Calculated properties

## ordered Mg0.5Zn0.5O [R-3m]
DFT-PBEsol results
remark: without LO-TO splitting
highest-frequency Γ mode without LO–TO splitting: 535 cm⁻¹

## alpha-AlF3 [R-3c]
DFT-PBEsol results
remark: without LO-TO splitting
highest-frequency Γ mode without LO–TO splitting: 689 cm⁻¹

## fluorite-type LaH2 [Fm-3m], -1% biaxial strain in the (001) plane
DFT-PBEsol results
remark: without LO-TO splitting
highest-frequency Γ mode without LO–TO splitting: 975 cm⁻¹

## scheelite-type NaO4I [I41/a]
PET-OMAD-S (machine-learned potential) results
remark: without LO-TO splitting
highest-frequency Γ mode without LO–TO splitting: 790 cm⁻¹
experiment: highest zone-centre phonon 847.3 cm⁻¹ (powder, 293 K, Raman)

## 6H-SiC [P63mc]
DFT-PBEsol results
remark: without LO-TO splitting
highest-frequency Γ mode without LO–TO splitting: 931 cm⁻¹
experiment: SiC (3-layer polytype, F-43m): highest zone-centre phonon 795 cm⁻¹ (Raman)

## Rb3VO8 [I-42m]
DFT-PBEsol results
remark: without LO-TO splitting
highest-frequency Γ mode without LO–TO splitting: 958 cm⁻¹

## ordered AlP0.5Sb0.5 [P-4m2]
DFT-PBEsol results
remark: without LO-TO splitting
highest-frequency Γ mode without LO–TO splitting: 383 cm⁻¹

## Ti3W3Al2 [R32]
PET-OMat-S (machine-learned potential) results
remark: without LO-TO splitting
highest-frequency Γ mode without LO–TO splitting: 312 cm⁻¹

## TaPd2 [Immm]
DFT-PBEsol results
remark: without LO-TO splitting
highest-frequency Γ mode without LO–TO splitting: 208 cm⁻¹

## Hf2TiN3 [I4/mmm]
PET-OMAD-S (machine-learned potential) results
remark: without LO-TO splitting
highest-frequency Γ mode without LO–TO splitting: 636 cm⁻¹

## LaCo2B2 [I4/mmm], +1% uniaxial strain along [001]
CHGNet 0.3.0 (machine-learned potential) results
remark: without LO-TO splitting
highest-frequency Γ mode without LO–TO splitting: 582 cm⁻¹

## zhangpeishanite (BaFCl)
PET-OMAD-S (machine-learned potential) results
remark: without LO-TO splitting
highest-frequency Γ mode without LO–TO splitting: 276 cm⁻¹

## rock-salt BaSe
DFT-PBEsol results
remark: without LO-TO splitting
highest-frequency Γ mode without LO–TO splitting: 108 cm⁻¹
experiment: highest zone-centre phonon 100 cm⁻¹ (infrared reflection TO mode)

## cubic ZrC, at 2 GPa
DFT-PBEsol results
remark: without LO-TO splitting
highest-frequency Γ mode without LO–TO splitting: 449 cm⁻¹
experiment: ZrC (Fm-3m) at ambient pressure: zone-centre TO phonon 13 THz (zone-centre optical mode, TO and LO not distinguished)

## MgHgS2 [P-4m2], +1% biaxial strain in the (001) plane
DFT-PBEsol results
remark: without LO-TO splitting
highest-frequency Γ mode without LO–TO splitting: 346 cm⁻¹

## YAg2 [I4/mmm]
DFT-PBE results
remark: without LO-TO splitting
highest-frequency Γ mode without LO–TO splitting: 164 cm⁻¹

## sulvanite Cu3NbSe4
DFT-PBEsol results
remark: without LO-TO splitting
highest-frequency Γ mode without LO–TO splitting: 316 cm⁻¹

## ZrN [Fm-3m], on the lattice of TiN
rev-vdW-DF2 results
remark: without LO-TO splitting
highest-frequency Γ mode without LO–TO splitting: 729 cm⁻¹

## TaWMo2 [F-43m]
DFT-PBEsol results
remark: without LO-TO splitting
highest-frequency Γ mode without LO–TO splitting: 236 cm⁻¹

## ScAu2Mg [Fm-3m]
PET-OMAD-S (machine-learned potential) results
remark: without LO-TO splitting
highest-frequency Γ mode without LO–TO splitting: 251 cm⁻¹

## rock-salt TiC
GFN1-xTB (tight binding) results
remark: without LO-TO splitting
highest-frequency Γ mode without LO–TO splitting: 379 cm⁻¹

## TaWNbRu [F-43m]
MACE-MPA-0 (machine-learned potential) results
remark: without LO-TO splitting
highest-frequency Γ mode without LO–TO splitting: 229 cm⁻¹

## CsCl-type LiHg
PBE+D3 results
remark: without LO-TO splitting
highest-frequency Γ mode without LO–TO splitting: 248 cm⁻¹

## AlB2-type TiB2 [P6/mmm], at 2.5 GPa
PET-OMAD-S (machine-learned potential) results
remark: without LO-TO splitting
highest-frequency Γ mode without LO–TO splitting: 897 cm⁻¹